AgCd2GaS4 (space group Pmn21) by revPBE+D3 → volume 22.9 Å³ per atom [measured: volume 23.30 Å³/atom (293 K, diffraction)]
CsCl-type YCu by DFT-PBEsol → volume 20.1 Å³ per atom
orthorhombic NaBaP3O9 (space group P212121, #19) by PBE0 → volume 14.4 Å³ per atom [measured: volume 14.02 Å³/atom (diffraction)]
cubic BaTiO3 by LAK → volume 13.1 Å³ per atom [measured: volume 12.89 Å³/atom (diffraction)]
La5Si3 (space group I4/mcm) by r²SCANh → volume 28.2 Å³ per atom [measured: volume 28.05 Å³/atom (diffraction)]
pyrochlore La2Hf2O7 by r²SCANh → volume 14.2 Å³ per atom
CaGeO3 perovskite (space group Pnma, #62) by r²SCAN0 → volume 10.1 Å³ per atom [measured: volume 10.32 Å³/atom (diffraction)]
Ni2In-type MnPtGa by DFT (r2SCAN) → volume 15.1 Å³ per atom [measured: volume 15.08 Å³/atom (diffraction)]